First-principles data

formula, space group, system, measured, theory, remark, net magnetic moment μ [μB per atom]
Heusler FeCo2Ge, Fm-3m, -, saturation moment per atom = 1.48 μB (Heusler), revPBE, -, 1.44
manganese tin carbide Mn3SnC, Pm-3m, -, "saturation moment per atom = 0.234 μB (cubic antiperovskite, powder, 5 K, SQUID magnetization)", GGA-PBE, -, 0.63
lithium nickel manganese oxide Li2NiMn3O8, R-3m, "(0001) in-plane biaxial strain of +1%, no out-of-plane cell relaxation", "unstrained LiNi0.5Mn1.5O4 (cation-ordered cubic spinel, P4332): saturation moment per atom = 0.4571 μB (powder, 2 K, VSM magnetization isotherm)", LDA+U, not the ground state, 0.79
Co-Rh-Ni-Al compound CoRhNiAl3, P3m1, lattice parameters set to IrRhNiAl3 values, -, GGA-PBE, -, 0.13
lithium iron cobalt selenide Li4Fe3CoSe8, R-3m, -, -, LDA, -, 0.19
zirconium vanadium sulfide ZrVS4, P-6m2, -, -, r²SCAN, -, 0.17
Mn2Co3Ni3, P-4m2, -, -, r²SCAN, -, 1.75
Fe-Pt compound FePt, R-3m, -, FePt (P4/mmm): saturation moment per atom = 1.7 μB (magnetization), revPBE, -, 1.57
nickel zinc oxide NiZnO2, R-3m, lattice parameters set to SnZnO2 values, -, rev-vdW-DF2, -, 0.48
FeTi2Te3Se, Cm, -, -, GGA-PBE, -, 0.27
lanthanum molybdenum iron germanide La2MoFeGe2, P-4m2, lattice parameters set to La2MoFeSi2 values, -, GGA-PBE, -, 0.31
iron mercury germanide Fe5Hg3Ge2, Cmcm, -, -, GGA-PBE, -, 1.16
V2InSe2O10, P1, -, -, r²SCAN, -, 0.20
Mn-Fe compound MnFe2, C2/m, -, -, SCAN, -, 0.00
Co4AgCu3, I4/mmm, -, -, LDA, -, 0.89
Ni, I4/mmm, -, Ni (Fm-3m): saturation moment per atom = 0.606 μB (extrapolated to 0 K), GGA-PBEsol, -, 0.59
Pt-Ni compound PtNi2, P2/m, +1.5% isotropic strain within the (001) plane, -, GGA-PBEsol, -, 0.55
iron chloride FeCl2, C2/m, lattice parameters set to MnCl2 values, "unstrained FeCl2 (R-3m): saturation moment per atom = 1.467 μB (single crystal, in a saturating field, 4.2 K, saturation magnetisation above the metamagnetic transition)", r²SCAN, -, 0.00
suzukiite (BaVSi2O7), -, -, -, r²SCAN, -, 0.09
manganese tungsten antimonide MnWSb2, P-3m1, under 3 GPa, -, GGA-PBEsol, -, 0.73
cubic perovskite KNiF3, -, -, -, GGA-PBE, -, 0.00
Co-Ni-Cu compound CoNiCu, I4mm, -, -, GGA-PBE, -, 0.73
manganese zirconium tungsten oxide Mn2ZrWO8, Amm2, -, -, HSE, -, 0.67
CrZrCN, R3m, -, -, GGA-PBE, not the ground state, 0.56
Mn2SSe, P-6m2, at 20 GPa, -, r²SCAN, -, 0.00
manganese rhodium nickel germanide MnRhNiGe, F-43m, lattice parameters set to MnRhNiSn values, -, GGA-PBEsol, -, 1.09
Co-Pd compound CoPd, Pmmn, "(010) in-plane biaxial strain of +1.5%, no out-of-plane cell relaxation", "unstrained CoPd (Fm-3m): saturation moment per atom = 1.16 μB (extrapolated to 0 K and infinite field, magnetic induction)", GGA-PBEsol, -, 1.07
Fe3Co10Pt, P3m1, "+2% biaxial strain in the (0001) plane, other dimensions held", -, GGA-PBEsol, -, 1.71
europium indium arsenide EuIn2As2, P63/mmc, -, "saturation moment per atom = 1.4 μB (hexagonal, single crystal, in a saturating field, 5 K, SQUID magnetisation)", PBE+D3(BJ)+U, -, 1.40
vanadium tin selenide VSnSe4, -, "2D sheet, under an in-plane biaxial strain of +1.5%", -, PW91, -, 0.15
Ti-Ni-Al compound TiNiAl2, I4/mmm, "ε_[001] = +3%, uniaxial", -, GGA-PBE, -, 0.29
Cu-Fe-Pt compound CuFe5Pt2, Cmmm, -, -, GGA-PBEsol, -, 1.83